Simulation summary

[GLLB-SC] Pb2SnTiO6 (R3m, #160): average electron effective mass = 0.47 m₀
[DFT-LDA] ordered W0.5Mo0.5S0.5Te1.5 (P3m1, #156), +2% strain along the [11-20] axis, no transverse cell relaxation (remark: doubtful: the gap is so narrow that the bands may be inverted): average electron effective mass = 0.56 m₀
[GGA-PBE] RbYF4 (R-3m, #166): average electron effective mass = 0.53 m₀
[mBJ] ordered LiTa0.5Nb0.5O3 (P4/m, #83): average electron effective mass = 0.61 m₀
[GGA-PBE] Cs2CdSe2O6 (R-3m), -1.5% biaxial strain in the (10-10) plane: average electron effective mass = 0.64 m₀
[GFN1-xTB (tight binding)] ordered W0.5Mo0.5S2 (Pm, #6), (001) in-plane biaxial strain of -1%: average electron effective mass = 0.92 m₀
[AM05] In4Ga2P3As3 (Cm, #8) (remark: doubtful: the gap is so narrow that the bands may be inverted): average electron effective mass = 0.03 m₀
[GGA-PBE] NaAgGeS3 (P2_1, #4): average electron effective mass = 0.28 m₀
[GGA-PBE] Sn4Hf3GeN8 (Pm, #6): average electron effective mass = 0.45 m₀
[optB88-vdW] TiSi2O6 (C222, #21) (remark: doubtful): average electron effective mass = 3.65 m₀
[DFT-LDA] ordered Sr0.5Ca0.5SnO3 (P4/mmm, #123): average electron effective mass = 0.19 m₀
[DFT-LDA] β-CuCl, under uniaxial strain of +1.6% in the [1-100] direction: average electron effective mass = 0.18 m₀; vs experiment: unstrained CuCl (F-43m): electron mass = 0.5 m_e (quoted handbook value)